DFT results

crystal; space group; system; method; remark; computed band-gap energy [eV]; experimental value
tungsten molybdenum sulfide WMoS4; P-6m2, #187; -; r²SCAN+rVV10; -; 0.89; WMoS4 (alloy, P63/mmc): band gap 1.4 eV (photoluminescence at ambient conditions)
hafnium zirconium selenide HfZrSe4; Pc, #7; -2% biaxial strain in the (010) plane; PBEsol; -; 0.48; -
HfTiGe2O8; Immm; -; RPBE; -; 1.41; -
potassium lanthanum tin oxide KLaSn2O6; P4/mmm, #123; -; HSE06@PBE; -; 3.53; -
spinel Y2CdS4; -; at 0.5 GPa; PBEsol; -; 0.97; -
B2 AuCd; Pm-3m; -; r²SCAN; -; 0.00; -
zinc-blende SiC; -; -; B3LYP; -; 3.06; band gap 2.3 eV (β (cubic, 3C))
intermetallic Ag5NiSn2; Pmm2, #25; +2.4% uniaxial strain along [001]; WC; -; 0.00; -
SnSi7Ge8; Cm, #8; -; HSE06@PBE; -; 0.94; -
W4SSe7; Pm, #6; -0.5% biaxial strain in the (001) plane; PBE+D3(BJ); doubtful: the k-points may have missed a band edge, or a crossing of bands; 0.86; -
tetragonal KNbO3; -; +2.4% uniaxial strain along [100], other dimensions held; HSE06; -; 2.82; -
Sb2RuFeO6; C2/m, #12; at 20 GPa; PBEsol; -; 0.00; -
antifluorite Na2Te; -; +2.4% uniaxial strain along [111]; GW (G₀W₀@PBE); -; 3.28; -
lutetium tantalum oxide LuTaO4; Cmmm, #65; -; r²SCAN; -; 3.18; -
InAlO3; P63/mmc; at 1.5 GPa; PBE; -; 2.43; -
HfSiO4; Cmmm; -; HSE06; -; 3.56; HfSiO4 (amorphous): band gap 6.0 eV
CdGe2ZnSe4; P4mm, #99; at 3 GPa; optB88-vdW; -; 0.00; -
CSi2O6; C2, #5; -; r²SCAN0; -; 9.52; -
tungsten molybdenum rhenium sulfide WMo2ReS8; P3m1, #156; -0.5% biaxial strain in the (0001) plane; PBE; -; 0.00; -
HfSi2N4; Cc, #9; -; PBE; -; 1.86; -
w-BN; P6_3mc, #186; -; AM05; -; 5.03; BN (phase not stated): band gap 6.0 eV (indirect)
lithium scandium fluoride LiScF4; R-3m, #166; -; PBE; -; 5.96; -
zirconium titanium nitride ZrTi2N3; P-3m1, #164; P3m1 order with 17% unlike pairs; r²SCAN; -; 0.00; -
magnesium zinc oxide MgZn3O4; Pm, #6; -; r²SCAN; -; 1.63; Mg0.25Zn0.75O (alloy, wurtzite, P63mc): band gap 3.8 eV (film, 300 K, optical absorption)
intermetallic IrCuAl2; P4/mmm, #123; -; LDA; -; 0.00; -
Li3Te4VO12; P1, #1; -; HSE06; -; 3.00; -
Y2SiGeO7; Cm, #8; -; HSEsol; -; 6.16; -
PbSi5N8; R-3m; -; r²SCAN+rVV10; -; 1.32; -
Lu2Si2O7; C2/m; -; HSE06; -; 6.56; optical gap 7.15 eV (10 K, exciton peak in synchrotron VUV luminescence excitation)
Ga2SeS; P3m1, #156; -1% uniaxial strain along [1-100]; HSE06@PBE; -; 1.89; -
HfTiO4; C2/m; +4.5% biaxial strain in the (001) plane; B3LYP+D3(BJ)-ATM; -; 4.99; HfTiO4 (orthorhombic, Pbcn): optical gap 3.42 eV (film, annealed, indirect allowed transition, XPS Hf:Ti 0.38:0.62, optical absorption)
orthorhombic LiCuVO4; -; -4.5% biaxial strain in the (010) plane, other dimensions held; LDA; doubtful: it relaxed to a cell whose proportions differ from the given one's by over 8%; 0.00; LiCuVO4 (Imma): optical gap 2.15 eV (single crystal, along b, ellipsometry on cooling)